Simulation summary

| Crystal | Space group | Case | experimental value | Method | Remark | Result |
|---|---|---|---|---|---|---|
| Rb2LaScS4 | P2/m, monoclinic | - | - | DFT-r2SCAN | - | lowest optical phonon at the zone centre (negative if imaginary) 59.36 cm⁻¹; mean electronic relative permittivity 4.712; long-wavelength refractive index (mean over directions) 2.171 |
| K5H4F | Immm | - | - | PBEsol+D3 | - | volume 21 Å³/atom |
| SrZn2O3 | Immm | - | - | DFT-PBEsol | - | lattice constant a 3.301 Å; lattice constant b 4.255 Å; lattice constant c 10.41 Å; density 6.050 g/cm³; mean distance to the nearest neighbour 2.097 Å; shortest distance from Sr to its first shell of neighbours 2.633 Å |
| Mg2STe | P3m1, trigonal | -1% uniaxial strain along [0001] | - | PET-OMat-S (machine-learned potential) | - | energy relative to the unstrained cell 0.427 meV/atom; uniaxial stress, positive in tension -0.489 GPa |
| PdTe2 | P-3m1, trigonal | - | volume 23.90 Å³/atom (113 K, diffraction) | TM | - | volume 24 Å³/atom |
| Sr3Ca5As4 | C2, monoclinic | - | - | DFT-r2SCAN | - | mean distance from Sr to its nearest neighbour 3.127 Å; mean distance from Ca to its nearest neighbour 3.026 Å |
| VMo5Ge2 | P-4m2 | - | - | MACE-MPA-0 (machine-learned potential) | without LO-TO splitting | highest zone-center phonon 260 cm-1 |
| TiZr3SSe7 | P3m1, trigonal | +1% biaxial strain in the (0001) plane, other dimensions held | - | HSE06+D3 | - | calculated band gap 0.8 eV |